Computed values

We ran HSE06 on HfZr2Se6 (P-3m1) and found that its theoretical band gap is 1.1 eV.
We ran HSE06 on CaCN2 (R-3m, no. 166) and found that its theoretical band gap is 4.8 eV.
When Sb2TeI (R-3m, no. 166) is calculated with HSE06 (remark: without spin-orbit coupling), the theoretical band gap is 0.0 eV.
We ran HSE06 on SrCuSeF (P4/nmm, no. 129) and found that its theoretical band gap is 2.5 eV. Experimentally, SrCuSeF (P4/nmm) has a band gap of 2.8 eV (film, UV-vis-NIR optical transmission).
We ran rev-vdW-DF2 on PtThS2 (P3m1, no. 156) and found that its theoretical band gap is 0.0 eV.
We ran HSE06 on ilmenite-type MnSnO3 (R-3, no. 148) and found that its theoretical band gap is 2.4 eV.
When In2S3 (Imm2, no. 44) is calculated with HSE06, the theoretical band gap is 1.8 eV. Experiment gives In2S3 (β, I41/amd) a band gap of 2.0 eV.
When KLiS (P4/nmm) is calculated with r2SCAN, the theoretical band gap is 3.7 eV.
When La3RuIn (P63/mmc, no. 194) is calculated with r2SCAN, the theoretical band gap is 0.0 eV.
When MnNi3 (I4/mmm, no. 139) is calculated with r2SCAN, the theoretical band gap is 0.0 eV. In experiments on MnNi3 (ordered fcc, Pm-3m), the band gap is 0 eV (metallic, no gap).
We ran r2SCAN on YNiAl (P-62m, no. 189) and found that its theoretical band gap is 0.0 eV.
We ran HSE06 on Zn2OSe (I-42d) and found that its theoretical band gap is 1.8 eV.
When SrAgTeF (P4/nmm, no. 129) is calculated with HSE06, the theoretical band gap is 2.3 eV.
We ran HSE06 on GaAlAsP (R3m, no. 160) and found that its theoretical band gap is 1.9 eV.
When BaAg2Se2 (P-3m1) is calculated with HSE06, the theoretical band gap is 1.6 eV.
We ran DD-r²SCANH with spin-orbit coupling on spinel CdGa2O4 (Fd-3m) and found that its theoretical band gap is 4.4 eV. In the lab, CdGa2O4 (Fd-3m) shows a band gap of 3.5 eV (powder, diffuse reflectance).
We ran HSE06 on LiAlSe2 (I-42d) and found that its theoretical band gap is 4.0 eV. In the lab, LiAlSe2 (Pna21) shows a band gap of 3.6 eV (powder, optical band gap).
We ran r2SCAN on tau7-Fe2Al3Si3 and found that its theoretical band gap is 0.0 eV.
When MgNi2-type NbZn2 is calculated with r2SCAN, the theoretical band gap is 0.0 eV.
We ran HSE06 on pseudobrookite-type CoTi2O5 and found that its theoretical band gap is 3.2 eV.
We ran HSE06 on Zn3Al2Te6 (C2, no. 5) and found that its theoretical band gap is 2.3 eV.
When FeO (C2/m, no. 12) is calculated with HSE06, the theoretical band gap is 2.3 eV.
We ran HSE06 on BaSO4 (I41/amd, no. 141) and found that its theoretical band gap is 7.7 eV.
We ran r²SCAN+rVV10 on Mg2HgTe3 (Cc, no. 9) and found that its theoretical band gap is 1.7 eV.